DFT results

At the PBEsol level, intermetallic RuRhCo [Pmm2, No. 25] shows an average volume per atom of 12.5 Å3/atom.
According to HSE06, Pd3S (palladium sulfide) [Cmcm, No. 63] has an average volume per atom of 15.7 Å3/atom.
According to PBEsol, TmCd3 [Pm-3m] has an average volume per atom of 23.3 Å3/atom. When TmCd3 (Cmcm) is measured, the volume is 22.60 Å³/atom (diffraction).
According to MACE-MPA-0 (machine-learned potential), intermetallic TaMoCu3Ni3 [P-6m2, No. 187] (1 + 1 superlattice) has an average volume per atom of 12.7 Å3/atom.
At the PET-MAD-S 1.6 (machine-learned potential) level, intermetallic CdAlPd2 [Fm-3m, No. 225] shows an average volume per atom of 15.7 Å3/atom.
According to PET-OMat-S (machine-learned potential), KCuC2 [P42/mmc] has an average volume per atom of 23.4 Å3/atom. Experiment gives it a volume of 22.92 Å³/atom (diffraction).
At the PBEsol level, Zr4CuAs (zirconium copper arsenide) [P4/mcc, No. 124] shows an average volume per atom of 18.9 Å3/atom.
At the PBEsol level, Cd4MgHgSe4Te2 [Pmn2_1, No. 31] (2 + 2 superlattice) shows an average volume per atom of 29.9 Å3/atom.
According to r2SCAN, TaNb3Ni4 [I4mm] has an average volume per atom of 14.4 Å3/atom.
At the PBEsol level, VMoNi4 [Pmmn] (2 + 2 superlattice) shows an average volume per atom of 11.4 Å3/atom.
At the SevenNet-0 (machine-learned potential) level, antiperovskite Sr3SnO shows an average volume per atom of 27.7 Å3/atom.
At the OFR2 level, Zr6Al2BC [Fm-3m, No. 225] (1 + 1 superlattice) shows an average volume per atom of 18.7 Å3/atom.
According to MACE-MPA-0 (machine-learned potential), intermetallic MgLaGa4 [F-43m, No. 216] has an average volume per atom of 20.9 Å3/atom.
According to rigid-ion Morse (force field), Mg2SiGeO6 [Amm2] (2 + 2 superlattice) has an average volume per atom of 9.0 Å3/atom.
At the r2SCAN+SOC level, ordered Hf0.5Ti0.5In0.5Ga0.5 [P4mm, No. 99] shows an average volume per atom of 18.4 Å3/atom.
At the OFR2 level, WBO4 [I-4, No. 82] shows an average volume per atom of 15.5 Å3/atom.
At the PBEsol level, Mo2C [P-3m1] shows an average volume per atom of 12.3 Å3/atom.
According to PET-OMat-S (machine-learned potential), PdPtGe (palladium platinum germanide) [P6_3mc, No. 186] has an average volume per atom of 16.3 Å3/atom.
According to LDA, NbRuO4 (niobium ruthenium oxide) [Pmn2_1, No. 31] (2 + 2 superlattice) has an average volume per atom of 10.9 Å3/atom.
According to r2SCAN+rVV10, ordered Zr0.5Ti0.5Al3 [I4mm, No. 107] (1 + 1 superlattice) has an average volume per atom of 16.3 Å3/atom.
According to PBEsol, Sr2LiCuP2 (strontium lithium copper phosphide) [Pmm2, No. 25] (1 + 1 superlattice) has an average volume per atom of 20.9 Å3/atom.
According to PET-OMat-S (machine-learned potential), ordered CoAl0.5Ga0.5Ge [P2_1/c, No. 14] (2 + 2 superlattice) has an average volume per atom of 14.8 Å3/atom.
According to PBEsol, ordered Zr0.5Ti0.5Si [Pmmm, No. 47] has an average volume per atom of 15.8 Å3/atom.
At the HSE06 level, SnSb (tin antimonide) [Pmma, No. 51] (1 + 1 superlattice) shows an average volume per atom of 28.0 Å3/atom. Experimentally, SnSb (Fm-3m) has a volume of 28.79 Å³/atom (diffraction).
At the r2SCAN level, ordered AgInSe0.5S0.5Te [R3m, No. 160] (2 + 2 superlattice) shows an average volume per atom of 30.4 Å3/atom.
At the PBEsol level, MnFe2Si [P4/mmm] shows an average volume per atom of 10.9 Å3/atom. Experimentally, MnFe2Si (Fm-3m) has a volume of 10.92 Å³/atom (diffraction).
According to MACE-MPA-0 (machine-learned potential), intermetallic CoNiSn [Cmcm, No. 63] has an average volume per atom of 13.8 Å3/atom. Experiment gives CoNiSn (P63/mmc) a volume of 12.76 Å³/atom (diffraction).
At the N12 level, ordered Ta1.5Nb1.5Te [R32, No. 155] (1 + 1 superlattice) shows an average volume per atom of 17.7 Å3/atom.
At the r2SCAN level, Ca2AuN (calcium gold nitride) [Cmcm, No. 63] shows an average volume per atom of 19.8 Å3/atom. In the lab, it shows a volume of 19.89 Å³/atom (diffraction).
According to PBEsol, intermetallic MgAu2Al [P6_3/mmc, No. 194] has an average volume per atom of 17.8 Å3/atom.
According to PBEsol, TaRh [Pmma] has an average volume per atom of 15.5 Å3/atom.
According to PET-OMat-S (machine-learned potential), U2CuNiP4 [P21/m] (2 + 2 superlattice) has an average volume per atom of 16.2 Å3/atom.